Calculated properties

Formula; Space group; System; Method; Magnetic moment per atom [μ_B/atom]; expt.
Mo9PtCoCu; P4mm; -; DFT (LDA); 0.0; -
HfTi2VO8; Cm; -3% biaxial strain in the (001) plane; PBE+U; 0.1; -
ThCr2Si2-type BaCo2As2; -; ferromagnetic (001) planes stacked antiferromagnetically; DFT-PBE; 0.0; -
Ni2GaO4; Fd-3m; -; DFT (r2SCAN); 0.4; -
MnCoPt6; Pmm2; -; DFT (r2SCAN); 1.0; -
PtNi2; I4/mmm; +1.6% uniaxial strain along [110]; DFT-PBE; 0.6; -
TaCr4CN4; P3m1; at the lattice parameters of TaNb4CN4; DFT-PBE; 0.6; -
BaCoSO; Cmcm; +2.25% [010] uniaxial strain; DFT-PBEsol; 0.7; -
FeCoPtNi; Pmmm; +1.5% [010]/[100] shear strain; DFT (LDA); 1.3; unstrained Fe0.25Co0.25Ni0.25Pt0.25 (alloy, Fm-3m): saturation moment per atom = 1.464 μB (magnetization isotherm at 50 K)
VTaO4; I-4m2; -; DFT-PBE; 0.3; -
α-NaMnO2; C2/m; -; DFT-PBE; 0.0; -
CoPt3Cu3; Imm2; (001) biaxial strain, ε∥ = +2.25%, ε⊥ = 0; DFT-PBEsol; 0.3; -
MnRhPdSn; F-43m; at 15 GPa; LAK; 1.1; -
Mn2SSe; P-6m2; +2% uniaxial strain along [1-100]; DFT-PBE; 0.0; -
Eu3Ga2Al3; P63/mmc; -; PBE+U; 0.0; -
Sr2HfMnO6; I4/m; -; DFT (r2SCAN); 0.3; -
L10 FePt; P4/mmm; -; vdW-DF2; 1.6; net moment = 1.7 μB/atom
Fe2SSe; P2_1/m; -; DFT-PBE; 0.0; -
MgCuO2; P-6m2; -; PW91; 0.0; -
Na2Mn2Nb4O13; C2/m; -; DFT (r2SCAN); 0.0; -
CoNiSn2; Pmm2; -1.2% uniaxial strain along [100]; DFT (LDA); 0.1; -
Gd2Co3Zn9; Cmcm; -; PBE+U; 0.9; -
Fe2AsBr; R-3m; at the lattice parameters of Fe2PBr; AM05; 0.5; -
hcp Co; P6_3/mmc; ε_biax = -0.8% in the (0001) plane; WC; 1.6; unstrained Co (P63/mmc): saturation moment per atom = 1.715 μB (extrapolated to 0 K)